{"formula": "Heusler FeCo2Ge", "sg": "Fm-3m", "case": "+1% biaxial strain in the (001) plane", "xc": "mBEEF", "volume [A^3/atom]": 11.6}
{"formula": "TaNb2Mo3", "sg": "P2/m", "xc": "rMS-RPBEl", "mean density of states in a window of roughly ±0.2 eV centred on EF [states/eV per atom]": 0.648}
{"formula": "cubic NiO6SrTaY", "sg": "F-43m, cubic", "xc": "HSE06", "directionally averaged hole effective mass (harmonic mean) [mₑ]": 0.668, "largest on-site spin moment [μ_B]": 1.711}
{"formula": "monoclinic Ca2Nb2O7", "xc": "PBEsol", "E_form [eV/atom]": -3.01, "observed": "formation enthalpy = -3346 kJ/mol (298.15 K)"}
{"formula": "rhombohedral Cu6F8Sr", "sg": "R-3, rhombohedral", "case": "biaxial ε∥ = +2.25%, (0001) plane", "xc": "PBEsol", "volume [A^3/atom]": 12.5}
{"formula": "monoclinic C3Ge12Sn", "sg": "Pm, monoclinic", "xc": "PET-OMat-S (machine-learned potential)", "remark": "without LO-TO splitting", "highest phonon wavenumber at q = 0 (without LO–TO splitting) [cm-1]": 602}
{"formula": "tetragonal Ba2O6SbTl", "sg": "P4/mmm, tetragonal", "xc": "HSE06", "calculated E_gap [eV]": 0.00}
{"formula": "rhombohedral CuGaS2", "sg": "R3m, rhombohedral", "xc": "SevenNet-0 (machine-learned potential)", "E − E(P-4m2 ordering) [meV per atom]": 71.50}
{"formula": "Pb2LaNbO6", "sg": "C2/m", "xc": "HSE06", "calculated E_gap [eV]": 3.10}
{"formula": "Cs2CaMn2Te4", "sg": "C2/m", "xc": "PBEsol+DMFT", "remark": "not the ground state", "largest persistent d-electron local moment in the paramagnet [μ_B]": 4.808, "largest instantaneous d-shell magnetic moment [μ_B]": 4.828}
{"formula": "rhombohedral AlCu2Sr2", "sg": "R-3m, rhombohedral", "case": "biaxial ε∥ = +2.4%, (0001) plane", "xc": "r2SCAN", "relative change in the (0001) interplanar spacing [%]": -0.062}
{"formula": "orthorhombic SeTeZr", "sg": "I2_12_12_1, orthorhombic", "xc": "PBEsol", "calculated E_gap [eV]": 0.82}
{"formula": "Cs2YbBrCl3", "sg": "Cmmm", "xc": "r2SCAN", "E_form [eV/atom]": -2.54}
{"formula": "triclinic C20H20F6O4PS12", "sg": "P-1, triclinic", "case": "-1.5% uniaxial deformation along [010]", "xc": "r2SCAN+D3(BJ)", "first-shell H bond distance (max.) [angstrom]": 1.096}
{"formula": "rhombohedral Fe4Ga3Zn", "sg": "R-3m, rhombohedral", "case": "-0.8% uniaxial deformation along [1-100]", "xc": "PBEsol", "net magnetization [μB/atom]": 0.51}
{"formula": "BaEuAg2Cu2Ge4", "sg": "C222", "case": "-1% uniaxial strain along [001]", "xc": "HSE06", "net magnetization [μB/atom]": 0.70}